{"compound": "tetragonal NbRuN", "space_group": "P4/nmm", "method": "TPSS", "calculated band gap E_g [eV]": 0.00}
{"compound": "tetragonal CdZnSe2", "space_group": "P-4m2", "method": "DFT (PBEsol)", "G_VRH [GPa]": 20.63, "E_VRH [GPa]": 55.34, "elastic stiffness c11 [GPa]": 90.62, "elastic stiffness c12 [GPa]": 32.16, "elastic stiffness c13 [GPa]": 50.15}
{"compound": "cubic BaLi", "space_group": "Pm-3m", "method": "DFT (PBEsol)", "longitudinal sound velocity v_l (polycrystalline) [km s⁻¹]": 2.610, "polycrystalline transverse sound velocity [km s⁻¹]": 1.558, "θ_D^el [K]": 149.5}
{"compound": "trigonal CaGaSiH", "space_group": "P3m1", "system": "+3% biaxial strain parallel to (0001), zero out-of-plane strain", "method": "DFT (PBEsol)", "strain energy [meV per atom]": 17.00}
{"compound": "cubic GaAs", "system": "(001)-plane biaxial strain: +4.5%", "method": "DFT (PBEsol)", "density [g/cm^3]": 5.063, "⟨d_NN⟩ [Å]": 2.492, "minimum first-shell distance around As [Å]": 2.492, "maximum first-shell bond length around arsenic [Å]": 2.492, "measured": "unstrained GaAs (F-43m): density 5.32 g/cm³ (semi-insulating)"}
{"compound": "tetragonal Sr4H4Br3Cl", "space_group": "I4mm", "method": "DFT (PBEsol)", "density [g/cm^3]": 4.267, "⟨d_NN⟩ [Å]": 2.694, "unit cell dimension a [Å]": 5.870, "lattice parameter c [Å]": 14.22, "average nearest-neighbor distance around Cl (CN = 9) [Å]": 3.162, "average nearest-neighbor distance around Br (CN = 9) [Å]": 3.205}
{"compound": "C54-TiSi2", "system": "at a pressure of 4 GPa", "method": "DFT-LDA", "calculated band gap E_g [eV]": 0.00, "measured": "TiSi2 (Fddd) at ambient pressure: band gap 0 eV (a metal, no gap)"}
{"compound": "tetragonal TiSi2C3", "space_group": "I-4m2", "method": "GLLB-SC", "m_h* (harmonic average over directions) [m_0]": 0.754}
{"compound": "layered LiRhO2", "space_group": "R-3m", "method": "DFT (PBEsol)", "calculated band gap E_g [eV]": 1.36}
{"compound": "TiMoC", "space_group": "R3m", "method": "DFT (PBEsol)", "lowest optical phonon frequency at Γ (imaginary shown as negative) [1/cm]": 220.5}
{"compound": "trigonal AlBP2", "space_group": "P3m1", "method": "DFT (PBEsol)", "calculated band gap E_g [eV]": 0.28}
{"compound": "trigonal HfWCN", "space_group": "P3m1", "system": "at the lattice parameters of NbWCN", "method": "DFT (PBEsol)", "⟨d_NN⟩ [Å]": 2.173, "average Hf-site bond length (6 nearest neighbors) [Å]": 2.275}
{"compound": "HfSiO4", "space_group": "I41/amd", "method": "r2SCAN meta-GGA", "average volume per atom [Å^3/atom]": 10.7, "measured": "volume 10.73 Å³/atom (diffraction)"}
{"compound": "tetragonal Nb2VCN2", "space_group": "I4mm", "method": "DFT (PBEsol)", "lowest optical phonon frequency at Γ (imaginary shown as negative) [1/cm]": 103.3}
{"compound": "AgCu2Al", "space_group": "P-3m1", "method": "PET-MAD-S 1.6 (machine-learned potential)", "bulk modulus B_0 [GPa]": 113}
{"compound": "antifluorite Na2S", "space_group": "Fm-3m", "method": "mBJ", "electron effective mass m* [m_0]": 0.45}
{"compound": "rhombohedral CdCl2", "space_group": "R-3m", "system": "ε = +2.4% along [11-20], all other strain components zero", "method": "PBE+D4", "remark": "without LO-TO splitting", "highest optical phonon frequency at Γ [1/cm]": 215}
{"compound": "hexagonal NaSrSb", "space_group": "P-62m", "system": "at the lattice parameters of NaSrAs", "method": "r2SCAN meta-GGA", "calculated minimum direct energy gap [eV]": 1.196}
{"compound": "B2 IrAl", "system": "-1.5% biaxial strain parallel to (001), zero out-of-plane strain", "method": "r2SCAN meta-GGA", "density of states within about 0.2 eV of the Fermi energy [states/eV per atom]": 0.219, "direction-averaged Drude plasma frequency [eV]": 4.369, "free-carrier plasma energy in the ab plane [eV]": 4.261, "c-axis Drude plasma frequency [eV]": 4.577, "product of resistivity and electron mean free path, averaged over directions [10⁻¹⁶ Ω m²]": 24.47, "in-plane ρλ product [10⁻¹⁶ Ω m²]": 27.39}
{"compound": "GaAl3Sb4", "space_group": "P-4m2", "method": "DFT (PBEsol)", "remark": "doubtful", "electron effective mass m* [m_0]": 0.14}
{"compound": "hexagonal W2GeSi", "space_group": "P-6m2", "method": "r2SCAN meta-GGA", "lowest optical phonon frequency at Γ (imaginary shown as negative) [1/cm]": 148.0, "ab-plane electron-phonon resistivity at 300 K [uOhm cm]": 22.93, "300 K lattice-scattering resistivity along c [uOhm cm]": 9.017, "electron-phonon coupling constant λ": 0.206, "electronic mean free path at T = 300 K [nm]": 14.37}
{"compound": "Ga2AlAs3", "space_group": "I-4m2", "system": "on the lattice of In2AlAs3", "method": "DFT (PBEsol)", "⟨d_NN⟩ [Å]": 2.574, "average Ga-site bond length (4 nearest neighbors) [Å]": 2.577}
{"compound": "tetragonal Pb2TeSe", "space_group": "P4/mmm", "method": "PET-OMAD-S (machine-learned potential)", "average volume per atom [Å^3/atom]": 31.1}
{"compound": "TaMoC2", "space_group": "P-3m1", "method": "DFT (PBEsol)", "average volume per atom [Å^3/atom]": 10.9}